DFT results

AlGaSe5 (space group I-4, no. 82) / SCAN+rVV10 (remark: doubtful) / hole mass (harmonic mean over directions): 0.620 m_e
hafnon (HfO4Si) / DFT-r2SCAN / formation energy: -3.45 eV/atom [lab value: formation enthalpy -2050 kJ/mol (powder, 298 K, drop solution calorimetry)]